First-principles data

- ordered GaP₀.₂₅As₀.₇₅ (P3m1), P = 3 GPa: TASK hole conductivity effective mass (directional harmonic mean) 0.215 m₀
- cubic SrTiO3 (Pm-3m), +2.4% uniaxial strain along [110]: HSE06 hybrid DFT computed minimum direct energy gap 3.537 eV; vs experimental value: unstrained SrTiO3 (perovskite, Pm-3m): smallest direct gap 3.75 eV (ellipsometry)
- ordered Ge₀.₅Si₀.₅O₂ (C2): r2SCAN meta-GGA effective mass of electrons 0.57 m₀
- AuCuSn₈ (C222), uniaxial [100] strain of +2%: MACE-MPA-0 (machine-learned potential) cell volume per atom 25.6 Å³ per atom
- palladium thiophosphate (P3̄m1), -1% isotropic strain within the (0001) plane: PET-OMat-S+D3(BJ) (machine-learned potential) cell volume per atom 21.4 Å³ per atom; vs experimental value: unstrained Pd3P2S8 (P-3m1): volume 22.54 Å³/atom (diffraction)
- AlCu (Pm3̄m), with the lattice vectors of CuIn: WC density of states N(E) averaged over approximately EF ± 0.2 eV 0.481 states/eV per atom, mean magnitude of the group velocity on the Fermi surface 9.602 10⁵ m/s
- Al₃NiRhRu (P4mm): DFT (PBEsol) (remark: doubtful: it includes the strain energy of another functional's geometry) formation energy per atom -0.81 eV atom⁻¹
- HfS₄Sn (Cmmm): rSCAN cell volume per atom 22.7 Å³ per atom
- InO₆Sc₃ (Cm), +3.6% isotropic strain within the (010) plane: DFT (PBE) distance from oxygen to the furthest atom in its first coordination sphere 2.444 Å, εzz (z normal to the (010) plane) -1.889 %
- GaAlSb2 (P-4m2), +3% uniaxial strain along [110], other dimensions held: PET-OMat-S (machine-learned potential) lowest zone-center optical phonon frequency (negative if imaginary) 59.71 cm-1
- Fe₃MnNi₄ (P2/m), +1.5% isotropic strain within the (001) plane: CHGNet 0.3.0 (machine-learned potential) cell volume per atom 11.5 Å³ per atom
- Al6Se5S, sheet: rev-vdW-DF2 E_vac − E_CBM 4.05 eV
- CoFe₂Mn (C2/m), uniaxial [100] strain of -2.4%: DFT (PBE) unit-cell parameter a 8.320 Å, b-axis lattice constant 4.016 Å, c lattice constant 5.722 Å, theoretical density 8.302 g/cc, avg. NN distance rNN 2.410 Å, minimum first-shell coordination distance d_min of Mn 2.406 Å
- MgTeO (R3): PBE+D3(BJ) formation energy per atom -1.33 eV atom⁻¹
- RuFe3C4 (R3), -1.5% biaxial strain in the (11-20) plane: DFT-LDA cell volume per atom 8.4 Å³ per atom
- sodium indium double tungstate (P2): DFT (PBEsol) hole conductivity effective mass (directional harmonic mean) 2.505 m₀
- AlGaO₆Sc₂ (Cm), uniaxial [100] strain of -0.75%: optB88-vdW effective mass of electrons 0.60 m₀
- HfMo₂O₈Sn (P4̄m2): MACE-MPA-0 (machine-learned potential) (remark: without LO-TO splitting) highest Γ-point phonon frequency 621 cm-1
- MnFeCo (P3m1): MACE-MPA-0 (machine-learned potential) lowest zone-center optical phonon frequency (negative if imaginary) 99.07 cm-1
- WS2 (P63/mmc), +2.4% biaxial strain in the (0001) plane: PBE+D3(BJ) low-frequency dielectric constant 12.0
- alpha-elemental tantalum: DFT-LDA C44 75.43 GPa, Poisson's ratio (Voigt–Reuss–Hill average) 0.353, speed of sound (longitudinal, polycrystalline) 4.250 km/s, speed of sound (shear waves, polycrystal) 2.025 km/s, Debye temperature from elastic wave velocities 262.7 K; vs experimental value: C44 81.82 GPa (single crystal, 300 K), Poisson's ratio 0.35 (bcc, soft annealed), longitudinal speed of sound 4.1 km/s (polycrystal, 293 K), transverse speed of sound 2.031 km/s (298 K, quasi-isotropic), Debye temperature 245 K (bcc, calorimetric, approximate)
- rock-salt lead monoselenide (Fm3̄m): DFT (PBEsol) cell volume per atom 28.3 Å³ per atom; vs experimental value: volume 28.71 Å³/atom (diffraction)
- ordered Hf₀.₅Zr₀.₅O₂ (P4̄m2), P = 2 GPa: rev-vdW-DF2 computed band gap 4.27 eV
- Ge₃Pd₃TaTi₂ (Amm2), +1.5% isotropic strain within the (100) plane: r2SCAN meta-GGA cell volume per atom 15.8 Å³ per atom
- AgAlCu (P3m1), P = 6 GPa: MS2 density of states N(E) averaged over approximately EF ± 0.2 eV 0.294 states/eV per atom, mean magnitude of the group velocity on the Fermi surface 9.261 10⁵ m/s
- silver diphosphide (P2₁/c), +2% isotropic strain within the (001) plane: GLLB-SC computed minimum direct energy gap 1.108 eV
- Cl₆SiZn (R3̄): MACE-MPA-0 (machine-learned potential) (remark: without LO-TO splitting) highest Γ-point phonon frequency 323 cm-1
- Ba₂LaNbO₆ (C2/m), -1% isotropic strain within the (100) plane: PET-MAD-S 1.6 (machine-learned potential) strain-induced change in total energy 2.797 meV per atom, ⟨σ∥⟩ (tension positive) -2.762 GPa
- BaH2 (P42/mnm): PBE+D3(BJ) (remark: doubtful: it includes the strain energy of another functional's geometry) formation energy per atom -0.38 eV atom⁻¹; vs experimental value: BaH2 (α, PbCl2 type, Pnma): formation enthalpy -172 kJ/mol (298 K)
- FNbSe₂ (Amm2), P = 6 GPa: DFT (PBEsol) distance from selenium to the furthest atom in its first coordination sphere 2.453 Å, relative volume change -10.69 %
- Ti2Cl3Br3, sheet, +1% biaxial strain in its plane: HSE06 hybrid DFT largest local spin magnetic moment μ_spin 0.909 Bohr magnetons
- Cr₃NPt (Pm3̄m): DFT (PBE) density of states N(E) averaged over approximately EF ± 0.2 eV 1.329 states/eV per atom, near-EF spin polarization 5.91 %, largest local spin magnetic moment μ_spin 0.430 Bohr magnetons